Simulation summary

HSE predicts that Ge11Si [P1] has a calculated largest gap near EF of 0.608 eV and a calculated E_gap (HOMO-LUMO) of 0.608 eV.

When MgO (Fm-3m) is measured, the electron affinity is 1 eV. GGA-PBE predicts that the (1 1 0) rock salt MgO surface (19.3 Å film) has an electron affinity (EA) of 2.5 eV.

As measured, GaN (F-43m) has a C11 of 285 GPa (4.7 K, picosecond acoustics). As measured, GaN (F-43m) has a Young's modulus of 293 GPa (film, Berkovich nanoindentation), a C12 of 149 GPa (film, 515 nm, 295 K, surface Brillouin scattering) and a C44 of 157.7 GPa (film, 515 nm, 295 K, surface Brillouin scattering). As measured, GaN (P63mc) has a shear modulus of 118 GPa and a Poisson's ratio of 0.23 (biaxial strain, survey of literature data, x-ray lattice strain). GGA-PBE gives β-GaN a G_Hill of 102.7 GPa, a polycrystalline Young's modulus (Hill) of 256.6 GPa, an elastic stiffness constant C11 of 251.5 GPa, an elastic stiffness constant C12 of 129.5 GPa, an elastic stiffness constant C44 of 145.6 GPa and a VRH Poisson's ratio of 0.249.

GGA-PBE predicts that substitutional vanadium on the Mo site in double perovskite Ba₂FeMoO₆ (1 in 4) has a unit-cell parameter a of 8.107 Å, a mean distance between the dopant and its 6 nearest neighbours of 1.945 Å and a relative change in volume per atom of -1.203 %.

GGA-PBE predicts that GeSb₂Se₄ [No. 160] (remark: doubtful: it includes the strain energy of another functional's geometry) has a formation energy per atom of -0.2 eV/atom.

GGA-PBE predicts that the neutral S vacancy (V_S) in MnS [No. 119] (under +2% of biaxial strain in the (001) plane, 32-atom cell, Mn-rich) has a formation energy of 2.5 eV.

PBE+D3 gives the neutral Sb vacancy (V_Sb) in Li₆SbBi [No. 166] (under -0.5% of biaxial strain in the (0001) plane ({111} on the underlying cubic axes), 32-atom cell, from the pure elements) (remark: doubtful: it includes the strain energy of another functional's geometry) a formation energy of 3.7 eV.

PET-OMat-S (machine-learned potential) gives the (11-20) surface of Li2ZnSi3 [P3m1] (6.1 Å film) a surface energy of 0.8 J/m².

rVV10 gives a sheet of NiBr2 [R-3m] (2 layers) an electron affinity (EA) of 5.4 eV.

PW91 predicts that inverse perovskite Ba₃PbO [No. 221] (remark: doubtful: it includes the strain energy of another functional's geometry) has a formation energy per atom of -1.4 eV/atom.

GGA-PBEsol gives the (112̄0) YAlO₃ surface [No. 167] (10.5 Å film) a calculated band gap of 4.1 eV.

LAK predicts that Ti₂WGe₆ [No. 21] (remark: doubtful: it includes the strain energy of another functional's geometry) has a formation energy per atom of -0.1 eV/atom.

MACE-MPA-0 (machine-learned potential) predicts that TiNb2MoSi8 [C222] has a formation energy per atom of -0.5 eV/atom.

GGA-PBEsol gives a neutral Li interstitial defect (Liᵢ) in ordered Al₀.₂₅In₀.₂₅Ga₀.₅P [No. 121] (32-atom cell, from the pure elements) a formation energy of 0.3 eV.

r²SCAN gives the neutral Te vacancy (V_Te) in Cs₂MnTe₂ [No. 15] (30-atom cell) an average nearest-neighbor outward relaxation at the defect site of -0.304 Å and a largest displacement of a host atom of 0.356 Å.

optB88-vdW gives Re₂MoO₉ [No. 164] a formation energy per atom of -2.0 eV/atom.

DFT-LDA gives a sheet of BiSbTe3 [R3m] (1 layer) an ionization energy of 5.3 eV.

GGA-PBEsol gives the (10-11) surface of RhPd [R-3m] (4.7 Å film) a workfunction of 5.2 eV.

GGA-PBEsol gives a neutral S vacancy (site 4 of 4) in Pb4SnS4Te [Cm] (30-atom cell, from the pure elements) a formation energy of 2.0 eV.

Measurements on bulk In2O3 (cubic, Ia-3) find a band gap of 2.8 eV. HSE06@PBE predicts that the (101̄1) rhombohedral In₂O₃ surface (9.2 Å film) has a calculated Eg (direct) of 2.191 eV.

r²SCAN predicts that substitutional Hf on the Nb site (Hf_Nb) in Ta₂NbIr [No. 225] (1 in 8) has a near-Fermi-level density of states (DOS, window half-width ≈ 0.4 eV) of 0.472 states/eV per atom.

PBE+D3(BJ) gives substitutional Sb on the Se site (Sb_Se) (site 3 of 4) in Hf₂ZrS₂Se₄ [No. 156] (1 in 16) a substitution energy E_sub of 2.4 eV.

In experiments on Zn2SnO4 (Fd-3m), the bulk modulus is 150 GPa (inverse cubic spinel, 300 K, high-pressure synchrotron powder XRD). MACE-MPA-0 (machine-learned potential) predicts that spinel Zn2SnO4 [Fd-3m] has a B0 of 153 GPa.

PET-OMat-S (machine-learned potential) gives In₄AlGaP₃As₃ [No. 8] a G_Hill of 30.95 GPa, a polycrystalline Young's modulus (Hill) of 78.69 GPa, an ω_max(Γ) of the simulation cell of 346.5 cm-1, an enthalpy of mixing ΔH_mix from the Cm end members In₄Ga₂P₃As₃ and In₄Al₂P₃As₃ of 0.375 meV per atom, a VRH Poisson's ratio of 0.271 and a Vickers hardness (empirical model) of 4.674 GPa.